Simulation summary

| compound | symmetry | system | functional | remark | result | lab value |
|---|---|---|---|---|---|---|
| AlBAs₂ | #160 | external pressure of 15 GPa | DFT-r2SCAN | - | cell length a 3.524 angstrom; c lattice constant 35.83 angstrom; mass per unit volume 4.851 g/cc; average distance from each atom to its closest neighbor 2.124 angstrom; shortest Al nearest-neighbour distance 2.272 angstrom; distance from Al to its farthest first-shell neighbor 2.359 angstrom | - |
| KSc2BiO6 | R3 | at 8 GPa | DFT-r2SCAN | - | cell length a 5.511 angstrom; c lattice constant 14.54 angstrom; mass per unit volume 5.652 g/cc; average distance from each atom to its closest neighbor 2.088 angstrom | - |
| SeOF₂ | #29 | - | r2SCAN+D3(BJ) | doubtful: two programs disagree under rVV10 | cell length a 5.536 angstrom | a = 5.65, b = 7.46, c = 6.24 Å (diffraction, on the paper's own axes) |
| Cd₂Zn₂STe₃ | #38 | - | DFT-HSE06 | - | cell length a 4.378 angstrom; b lattice parameter 8.676 angstrom; c lattice constant 12.44 angstrom; mass per unit volume 5.415 g/cc; average distance from each atom to its closest neighbor 2.583 angstrom; mean separation ⟨d⟩ between tellurium and its 4 closest neighbors 2.735 angstrom | - |
| GaAlN2 | I-42d | - | DFT-r2SCAN | - | cell length a 4.434 angstrom; c lattice constant 8.877 angstrom; mass per unit volume 4.747 g/cc; average distance from each atom to its closest neighbor 1.904 angstrom; shortest Al nearest-neighbour distance 1.887 angstrom; distance from Al to its farthest first-shell neighbor 1.887 angstrom | - |
| AlGeO₃ | #162 | external pressure of 10 GPa | DFT-r2SCAN | - | cell length a 4.749 angstrom; c lattice constant 5.614 angstrom; mass per unit volume 4.471 g/cc; average distance from each atom to its closest neighbor 1.786 angstrom; volumetric change -5.940 % | - |
| t-LaNbO₄ | - | -0.8% (001) biaxial strain | DFT-r2SCAN | - | cell length a 5.363 angstrom; c lattice constant 11.71 angstrom; mass per unit volume 5.834 g/cc; average distance from each atom to its closest neighbor 1.968 angstrom; shortest Nb nearest-neighbour distance 1.864 angstrom; distance from Nb to its farthest first-shell neighbor 1.864 angstrom | unstrained LaNbO4 (monoclinic, C2/c): density 5.906 g/cm³ (powder, X-ray density, XRD unit cell) |
| In2CuGa3O6 | C2/m | -1.5% biaxial strain in the (001) plane | DFT-r2SCAN | - | cell length a 5.073 angstrom; b lattice parameter 8.761 angstrom; c lattice constant 6.606 angstrom; mass per unit volume 6.997 g/cc; average distance from each atom to its closest neighbor 2.008 angstrom; shortest O nearest-neighbour distance 1.935 angstrom | - |